First-principles data

Ag5Al (space group Cmmm), (010) surface, 12.1 Å film by hybrid DFT (HSE06) -> computed bandgap 0.00 eV
ordered Mg0.5Zn0.5Te (001) (space group #62), 11.5 Å film by hybrid DFT (HSE06) -> computed bandgap 2.59 eV
vacancy-ordered double perovskite PdRb2Br6 (110), 14.6 Å film by TASK -> computed bandgap 1.19 eV
YRh2GaSi (space group P4/nmm), (100) surface, 4.1 Å film by BEEF-vdW -> computed bandgap 0.00 eV
MoTa2 (space group #123) by HISS -> computed bandgap 0.00 eV
WTe2 (space group P-6m2), sheet, 1 layer by GAM -> computed bandgap 1.10 eV [measured: WTe2 (Pmn21): band gap = 0.07 eV (nanostructure, 1 layer, micro-focus laser ARPES at 30-40 K)]
W2B3 (space group #44) by r2SCAN+SOC -> computed bandgap 0.00 eV
MoAl4 (space group I4/m), (100) surface, 16.4 Å film by hybrid DFT (HSE06) -> computed bandgap 0.00 eV